* CrFeCl3Br3 (space group R3): DFT (LDA) largest single-site spin moment (m_max) 3.641 μ_B
* ordered Cd0.25Zn0.75O (space group P1), P1 ordered phase, 42% dissimilar pairs: MACE-MPA-0+D3(BJ) (machine-learned potential) formation energy per atom -1.4 eV per atom
* Nb2O10TaV (space group Pm), +1.5% [100] uniaxial strain: r2SCAN+D3(BJ) strain energy E_s 1.286 meV per atom, axial stress under uniaxial loading (tensile positive) 2.334 GPa
* T′-La438, +1% (001) biaxial strain: DFT-PBE lattice parameter a 4.005 Å, lattice constant c 26.19 Å, mass density 6.796 g/cc, mean nearest-neighbour (NN) spacing 2.173 Å, shortest La–neighbor distance in the first coordination shell 2.372 Å, maximum distance from La to its first-shell neighbors 2.648 Å; vs expt.: unstrained La4Ni3O8 (I4/mmm): a = 3.97, c = 26.092 Å (single crystal, 295 K, synchrotron single-crystal XRD)
* AlAs2B4N3 (space group Cm), under 4 GPa pressure: PET-OMAD-S+D3(BJ) (machine-learned potential) cell volume per atom 12 Å³ per atom
* ordered Mg0.2Zn0.8O (space group I-4m2), -3% (100) biaxial strain: rigid-ion Morse (force field) strain energy E_s 13.33 meV per atom, half-trace of the in-plane stress tensor (compression negative) -5.814 GPa
* PdSi6Sr2Zn (space group Cm), under 20 GPa pressure: DFT-PBE lattice parameter a 10.26 Å, b lattice parameter 4.145 Å, lattice constant c 8.213 Å, mass density 5.340 g/cc, mean nearest-neighbour (NN) spacing 2.488 Å, shortest Si–neighbor distance in the first coordination shell 2.324 Å
* ordered W0.5Mo0.5 (space group Cmmm), -1.6% [001] uniaxial strain: DFT-PBE lowest zone-center optical phonon frequency (negative if imaginary) 143.5 1/cm
* tungsten trioxide (space group Pm-3m): DFT-PBE B_0 235 GPa; vs expt.: WO3 (P21/c): bulk modulus 27 GPa
* S4Se2Sn3 (space group Cm), -0.75% (001) biaxial strain: PBE+D3(BJ) (remark: doubtful) electron effective mass 0.34 m_0
* ordered Sc0.5Al0.5N (space group R-3m), +3% uniaxial deformation along [11-20], cell otherwise fixed: DFT-HSE06 theoretical direct band gap 3.889 eV
* N3Sc2Y (space group C2/m), +1.5% (001) biaxial strain: MACE-MPA-0+D3(BJ) (machine-learned potential) (remark: without LO-TO splitting) top zone-centre optical mode 614 1/cm